Within PBEsol, PdSb₂ in Fm3̄m is found to have a heat of formation of -0.30 eV per atom.
Within r2SCAN, SnCaN₂ in R3̄m is found to have a D_calc of 5.92 g/cc and an energy above the convex hull of competing phases of -72 meV atom⁻¹.
Within r2SCAN+rVV10, AgBrF4 in C2/m is found to have an energy above the convex hull of competing phases of 33 meV atom⁻¹.
InZnBaP₂ in R3̄m was studied in r2SCAN, where its volume per atom equals 25.1 A^3/atom.
AlCsTe₂ in I4̄2d was studied in a calculation of effective masses (r2SCAN on HSE06's structure, without spin-orbit coupling), where its averaged hole mass from the r2SCAN meta-GGA equals 1.73 mₑ, its electron effective mass for density of states calculations equals 1.38 mₑ, its electron effective mass in the lightest direction equals 0.69 mₑ, its heaviest principal electron mass equals 0.75 mₑ, its energy separation to the next conduction band at the CBM equals 0.29 eV and its m*_DOS,h equals 2.16 mₑ.
Within r2SCAN, TlNaSe₂ in I4₁/amd is found to have a calculated electronic band gap of 0.70 eV.
Within r2SCAN+D4, (HF)4(ClF) in Cm is found to have a heat of formation of -1.38 eV per atom.
Pb₂IF₃ in P4/nmm was studied in a fit to the RPA's screening (on r2SCAN's bands), where its inverse screening radius equals 1.22 Å⁻¹.
ZnC₂N₂ in P4̄3m was studied in HSE06, where its calculated min. direct gap equals 7.86 eV.
Within Boltzmann equation in r2SCAN, UNa₄O₅ in I4/m (temperature: 300) is found to have an isotropic average of the lattice thermal conductivity tensor at 300 K (Boltzmann transport, r2SCAN meta-GGA) of 5.52 W m-1 K-1, a smallest principal value of the lattice thermal conductivity tensor at 300 K calculated with the r²SCAN functional of 4.95 W m-1 K-1, a ratio of the largest to the smallest principal lattice thermal conductivity at 300 K calculated with r2SCAN of 1.3, a mean relative phonon linewidth at 300 K (r2SCAN) of 3.2 % and a wave-like tunneling fraction of the lattice thermal conductivity at 300 K from the Boltzmann transport equation with r2SCAN of 6 %.
Within r2SCAN+rVV10, Ir₃LaB₂ in P6/mmm is found to have a heat of formation of -0.70 eV per atom.
Within r2SCAN+rVV10, CuSr₂NTe in P4/mmm is found to have a heat of formation of -1.05 eV per atom.
Bi₂S₂ICl in Pmm2 was studied in HSE06+D3, where its heat of formation equals -0.54 eV per atom.
Within r2SCAN, the CuZrGe (112) surface in Pnma is found to have a work function Φ of 4.25 eV.
Within r2SCAN+rVV10, Be₂NaAs₂ in Pnma is found to have a heat of formation of -0.31 eV per atom.
HfThO₄ in C2/c was studied in an independent-particle absorption spectrum (r2SCAN, shifted to HSE06's gap), where its IPA optical dielectric constant equals 4.10, its long-wavelength birefringence in the independent-particle approximation equals 0.039, its independent-particle refractive index in the long-wavelength limit equals 2.02, its Δn at 589 nm (for hν < direct Eg) equals 0.041, its real part of the refractive index at 589 nm (provided the direct gap exceeds the photon energy) equals 2.05 and its polarization anisotropy of the absorption onset equals 0.21 eV.
PtMoLi₄Si₂ in P4̄m2 was studied in r2SCAN, where its D_calc equals 5.65 g/cc, its crystal binding energy relative to isolated atoms equals 3.77 eV per atom and its N(EF) equals 0.312 per eV per atom.
Within HSE06 with spin-orbit coupling, K₂CsAs₇P₄ in P1̄ is found to have a calculated electronic band gap of 2.02 eV.
Co₂ThB₂ in I4/mmm (wavelength: 633, thickness: 10) was studied in r2SCAN, where its b* equals 7, its chroma in the L*a*b* color space equals 7, its total solar absorptance of a smooth, flat surface equals 44 %, its visible light transmittance of a film 10 nm thick equals 24 %, its energy width of the hyperbolic regime equals 0.00 eV and its difference in %R between polarizations (λ = 633 nm) equals 6 points.
tetragonal WMgSr₂O₆ was studied in HSE06, where its calculated electronic band gap equals 4.48 eV. Experiment gives WMgSr2O6 (I4/m) an optical gap of 3.6 eV (at room temperature, from the onset of optical absorption).
Ru₂BaSb₂ in I4/mmm (element: Sb) was studied in r2SCAN+rVV10, harmonic, where its r2SCAN+vdW rms vibrational amplitude of Sb per Cartesian direction at 298 K equals 0.085 Å.
Within r2SCAN+rVV10, averaged at 300 K, ordered GeTe₀.₅Se₀.₅ in P2₁/m is found to have an average hole effective mass of 0.59 mₑ.
Within r2SCAN+rVV10, Na₂GeAs₂ in Ibam is found to have a heat of formation of -0.39 eV per atom.
Hg₃Ag₂Y₃ in P6̄2m was studied in LDA, where its magnetic moment per atom equals 0.00 μ_B/atom.